DFT-r2SCAN run on Na₂HfO₃ in No. 12 finished: density = 6.17 g/cm³, energy above competing phases = -100 meV/atom, cohesive energy = 5.69 eV/atom
DFT-r2SCAN run on NbAu₃ in No. 123, (001) slab finished: surface energy = 1.05 J/m²
r²SCAN+rVV10 run on InGa2N3 in Cmc21, (310) surface finished: surface energy = 1.91 J/m²
DFT-HSE06 run on Tl₂Ca₃O₆ in No. 55 finished: calculated band gap = 1.80 eV
DFT-r2SCAN run on PrAsTe in Pnma finished: volume = 28.0 Å³ per atom; vs measured: volume 26.90 Å³/atom (153 K, diffraction)
DFT-r2SCAN run on CuGe₁₂Si₁₆P₃ in No. 1, Cuᵢ (remark: with the framework broken) finished: binding energy of one added Cu atom = -0.94 eV
DFT-r2SCAN run on Ca7CuPt24O48 in Cmmm (remark: the magnetic order is undecided) finished: largest atomic moment = 0.55 μB, magnetisation = 0.01 T, lead of parallel spins over the best other order = 0.0 meV per magnetic atom
r²SCAN+rVV10 run on ZnSnSbAs in No. 9 finished: bulk modulus = 57 GPa
the study of a defect (r²SCAN, against HSE06's band edges) run on TiSn₇O₁₆ in No. 71, Oᵢ finished: defect's formation energy in mid-gap, under the growth that favours it = 3.22 eV, interstitial's formation energy in mid-gap, from its element = 2.12 eV
DFT-r2SCAN run on Ba3ThRu2O9 in C2/c, neutral O vacancy, O-rich finished: formation energy = 3.75 eV
r²SCAN+U run on Mn₃Ga₂O₈ in No. 12 finished: density = 5.08 g/cm³, energy above competing phases = 12 meV/atom
B3LYP run on AgAu₃₁S₁₆ in No. 166 finished: formation energy = -0.28 eV per atom
DFT-r2SCAN run on Bi₁₆O₁₆(CO₃)(SO₃)₇ in No. 1, (100) slab finished: surface energy = 0.52 J/m²
DFT-r2SCAN run on LiBaB₃S₆ in No. 9 finished: magnetic moment = 0.00 μB per atom
r²SCAN+U run on CuCd₂(PO₄)₂ in No. 2 finished: bulk modulus = 83 GPa
DFT-r2SCAN run on LiAu₃Ga in No. 11, neutral V_Ga, under gallium-rich conditions finished: formation energy = 1.04 eV
r²SCAN+rVV10 run on Nb₅GaSn₂ in No. 140, (001) slab finished: surface energy = 2.15 J/m²
DFT-r2SCAN run on Ir₂ZnSi in No. 225, (110) slab finished: adsorption energy of whole H2O in r2SCAN = -0.45 eV
DFT-HSE06 run on K2(H3PO4)(SeO4) in Pc, neutral O vacancy finished: change of the net moment by a vacancy = 0.00 μB
DFT-r2SCAN run on Ca2CuGe2 in C2/m finished: volume = 21.2 Å³ per atom
DFT-r2SCAN run on V₂SiO₄ in No. 62 (remark: the magnetic order is undecided) finished: magnetic moment = 0.00 μB per atom
GW (G₀W₀@r²SCAN) run on cubic BaZrO₃ in No. 221, start: r²SCAN finished: calculated band gap = 5.18 eV; vs measured: band gap 4.93 eV (powder, diffuse reflectance)
DFT-HSE06 run on LaCuSe₂ in No. 14 finished: calculated least direct gap = 1.70 eV, calculated band gap with spin-orbit coupling = 1.63 eV
r²SCAN+rVV10 run on MnF3 in C2/c finished: density = 3.84 g/cm³, cohesive energy = 4.40 eV/atom; vs measured: density 3.701 g/cm³ (monoclinic, VF3 type, powder, 291 K, X-ray diffraction), cohesive energy 4.12 eV per atom (heats of formation)